First-principles data

[r2SCAN] K3Sb (P63/mmc), at 1.5 GPa: lowest zone-center optical phonon frequency (negative if imaginary) = 40.71 cm-1
[vdW-DF] Ba1 F4 Ni1 (Cmc2_1, no. 36) (remark: doubtful): electron effective mass = 1.82 m0
[PET-OMat-S (machine-learned potential)] ordered W0.5Mo0.5N (P3m1, no. 156), P3m1 order with 6% unlike pairs: E_form = -0.39 eV/atom
[SevenNet-0 (machine-learned potential)] RuNiCuAl (P4mm), -1% uniaxial strain along [001] (remark: doubtful: it relaxed to a cell whose proportions differ from the given one's by over 8%): cell volume per atom = 12.5 Å³ per atom
[PBE+D4] Cd1 Li2 Se4 Si1 (I-4, no. 82): E_form = -0.79 eV/atom
[MEAM (force field)] Co1 Mn1 (Amm2, no. 38): cell volume per atom = 11.5 Å³ per atom
[PBE+U] Co2Cr2O7 (Fdd2): E_form = -1.58 eV/atom
[HSE06@PBE] Ca1 I2 (Pnnm, no. 58), -0.8% uniaxial strain along [010]: calculated electronic band gap = 4.64 eV; vs expt.: unstrained Ca1 I2 (P-3m1): band gap = 6.0 eV
[PBE] Al2 O3 (Pnnm, no. 58), at 4 GPa: lattice parameter along the a axis = 4.387 Å, b-axis lattice constant = 9.430 Å, c lattice constant = 3.002 Å, mass density = 2.726 g/cc, nearest-neighbor distance averaged over all atoms = 1.725 Å, minimum first-shell distance around O = 1.679 Å; vs expt.: Al2 O3 (alumina) at ambient pressure: density = 3.9 g/cm³
[MACE-MPA-0 (machine-learned potential)] NaMnAs (P4/nmm), +4.5% shear strain between [110] and [001] (remark: doubtful: it relaxed to a cell whose proportions differ from the given one's by over 8%): energy difference ΔE with respect to the unstrained lattice = 2.829 meV per atom, shear stress τ = 1.049 GPa
[HSE06] Ba2 O6 Ti1 Zr1 (Fm-3m, no. 225): calculated electronic band gap = 3.95 eV; vs expt.: Ba2 O6 Ti1 Zr1 (alloy, Pm-3m): band gap = 3.3 eV (diffuse reflectance)
[PBEsol] Bi1 P6 (C2/m, no. 12), +1.5% uniaxial strain along [001]: cell volume per atom = 18.6 Å³ per atom
[PET-OMat-S (machine-learned potential)] Cs1 P2 Zr2 (I4/mmm, no. 139): cell volume per atom = 31.2 Å³ per atom
[PBEsol] InGaN2 (Cm): minimum first-shell distance around In = 2.108 Å, d_max from In to its first coordination shell = 2.175 Å
[PBE] Ni3 Pd1 Si8 (P4/mmm, no. 123): N(E) within ~0.4 eV of E_F = 0.309 states/eV per atom
[MACE-MPA-0+D3(BJ) (machine-learned potential)] ordered In0.25Sc0.75N (Pmm2, no. 25), +3% biaxial strain in the (001) plane, other dimensions held: energy difference ΔE with respect to the unstrained lattice = 25.16 meV per atom, average of the two in-plane principal stresses (tension taken as positive) = 9.219 GPa